First-principles data

| compound | space group | system | functional | result | lab value |
|---|---|---|---|---|---|
| rhombohedral CaCu₂Pt | R3m, rhombohedral | on the lattice of CaNiCu2 | DFT (PBEsol) | lowest optical-branch frequency at the BZ center (negative for an imaginary mode) 86.65 1/cm | - |
| orthorhombic BaYZn₄ | Immm, orthorhombic | on the lattice of CaYZn4 | DFT (r2SCAN) | lowest optical-branch frequency at the BZ center (negative for an imaginary mode) -62.79 1/cm | - |
| chalcopyrite MgN₂Si | - | at 5 GPa | DFT (PBEsol) | lowest optical-branch frequency at the BZ center (negative for an imaginary mode) 298.7 1/cm; κl,avg (300 K) 64.00 W/(m·K); phonon thermal conductivity perpendicular to the c-axis at 300 K 67.05 W/(m·K); lattice thermal conductivity κL along c at 300 K 57.91 W/(m·K); average κL at 300 K (isotopically pure) 68.12 W/(m·K) | MgN2Si (Pna21) at ambient pressure: thermal conductivity = 23 W/(m K) (polycrystal, 300 K), thermal conductivity = 23 W/(m K) (ceramic, 300 K), thermal conductivity = 21.9 W/(m K) (ceramic) |
| Ga2N | I41/amd | - | PET-OMat-S (machine-learned potential) | lowest optical-branch frequency at the BZ center (negative for an imaginary mode) -167.8 1/cm | - |
| tetragonal LaNiSi | I4₁md, tetragonal | - | MACE-MPA-0 (machine-learned potential) | lowest optical-branch frequency at the BZ center (negative for an imaginary mode) 60.61 1/cm | - |
| trigonal Cu₂Mg₃Si₂Zn | P3m1, trigonal | - | DFT (PBEsol) | lowest optical-branch frequency at the BZ center (negative for an imaginary mode) 79.41 1/cm | - |
| hexagonal Al₃Si₂Y₃Zn | P-62m, hexagonal | - | DFT (PBEsol) | lowest optical-branch frequency at the BZ center (negative for an imaginary mode) 120.3 1/cm; basal-plane resistivity due to electron-phonon scattering at 300 K 44.38 μΩ·cm; c-axis ρe-ph at 300 K 59.12 μΩ·cm; EPC constant λ 0.475; electron mean free path at 300 K 5.289 nm | - |
| orthorhombic Br₄KPdRb | Pmmm, orthorhombic | +3.38% shear strain between [001] and [100] | DFT (r2SCAN) | lowest optical-branch frequency at the BZ center (negative for an imaginary mode) 47.58 1/cm; mean electronic dielectric constant ε∞ 2.895; n_avg (long-wavelength limit, mean over directions) 1.702 | - |